Within AM05, chalcopyrite-type ZnSiP2 (-1% uniaxial strain along [110]) is found to have a mean atomic volume of 18.7 Å³ per atom.
orthorhombic HgZn2S3 [Imm2, orthorhombic] was studied in Stillinger-Weber (force field), where its mean atomic volume equals 21.4 Å³ per atom.
orthorhombic GaAlBSb3 [Imm2, orthorhombic] was studied in DFT (r2SCAN), where its mean atomic volume equals 25.3 Å³ per atom.
trigonal TiAs2O6F2 [P-3, trigonal] was studied in SevenNet-l3i5+D3(BJ) (machine-learned potential), where its mean atomic volume equals 14.4 Å³ per atom.
Within HISS, monoclinic Cd4Hg2S3Se3 [Cm, monoclinic] is found to have a mean atomic volume of 26.8 Å³ per atom.
monoclinic Ca6Se3O2 [C2/m, monoclinic] (+1% biaxial strain in the (001) plane) was studied in DFT (r2SCAN), where its mean atomic volume equals 23.0 Å³ per atom.
Within r²SCAN0+SOC, triclinic SrCu2SiS3Se [P1, triclinic] is found to have a mean atomic volume of 21.3 Å³ per atom.
monoclinic W4NbMo3 [Cm, monoclinic] was studied in DFT-PBEsol, where its mean atomic volume equals 15.7 Å³ per atom.
orthorhombic YRhC2 [Amm2, orthorhombic] (-1% uniaxial strain along [010]) was studied in OFR2, where its mean atomic volume equals 13.1 Å³ per atom.
Within DFT-PBEsol, triclinic CuSnF6 [P-1, triclinic] is found to have a mean atomic volume of 13.6 Å³ per atom. As measured, it has a volume of 13.44 Å³/atom (diffraction).
Nb2AlC [R3m] was studied in OFR2, where its mean atomic volume equals 14.4 Å³ per atom.
trigonal NiCu3Ag2 [P-3m1, trigonal] was studied in hybrid DFT (HSE06), where its mean atomic volume equals 13.8 Å³ per atom.
Within DFT (r2SCAN), tetragonal Sn2C [I-4m2, tetragonal] is found to have a mean atomic volume of 22.0 Å³ per atom.
Within DFT (r2SCAN), hcp Cd (-1.5% uniaxial strain along [11-20]) is found to have a mean atomic volume of 22.0 Å³ per atom. As measured, unstrained Cd (P63/mmc) has a volume of 21.59 Å³/atom (diffraction).
Within PET-OMat-S (machine-learned potential), rutile-type ZrO2 (at 8 GPa) is found to have a mean atomic volume of 12.6 Å³ per atom. As measured, ZrO2 (P21/c) at ambient pressure has a volume of 11.72 Å³/atom (diffraction).
CaSnWO6 [P312] was studied in MACE-MPA-0 (machine-learned potential), where its mean atomic volume equals 14.0 Å³ per atom.
Within PET-MAD-S 1.6 (machine-learned potential), rhombohedral BaPdH6 [R-3m, rhombohedral] is found to have a mean atomic volume of 12.0 Å³ per atom.
hexagonal Cu6AlGe [P-6m2, hexagonal] was studied in SevenNet-0 (machine-learned potential), where its mean atomic volume equals 12.6 Å³ per atom.
rhombohedral RbAuH2 [R-3m, rhombohedral] was studied in PBEsol+D3 (remark: doubtful: it relaxed to a cell whose proportions differ from the given one's by over 8%), where its mean atomic volume equals 23.0 Å³ per atom.
cubic CaLaPdCu [F-43m, cubic] was studied in DFT-PBEsol, where its mean atomic volume equals 22.3 Å³ per atom.
zinc-blende BeS was studied in PET-OMat-S (machine-learned potential), where its mean atomic volume equals 14.5 Å³ per atom.
CaRhNiSn2 [I-4m2] was studied in SevenNet-l3i5 (machine-learned potential), where its mean atomic volume equals 21.5 Å³ per atom.
tetragonal CsZn4BiAs2 [P4/mmm, tetragonal] (-2% uniaxial strain along [001]) was studied in HISS, where its mean atomic volume equals 25.1 Å³ per atom.
Within DFT-PBEsol, NbTaW [Imma] is found to have a mean atomic volume of 17.8 Å³ per atom.